Crystal & Space group & Case & Functional & Result & experiment \\
\hline
BiBO3 & P21/c & start: r²SCAN & GW (G0W0 from r²SCAN) & theoretical VBM–CBM gap 5.12 eV & - \\
V$_2$Ti$_3$Si$_3$(11$\bar{2}$2) & P6$_3$/mcm, hexagonal & - & r2SCAN & work function 4.11 eV & - \\
ordered Mg$_{0.2}$Zn$_{0.8}$O & I$\bar{4}$, tetragonal & - & HSE06 & theoretical smallest direct gap 2.95 eV & Mg0.2Zn0.8O (alloy, Fm-3m): smallest direct gap 4.73 eV (film, abstract says band gap) \\
CuPSe2 & C2/c & - & r²SCAN+rVV10 & V/N 21.5 Å^3/atom & - \\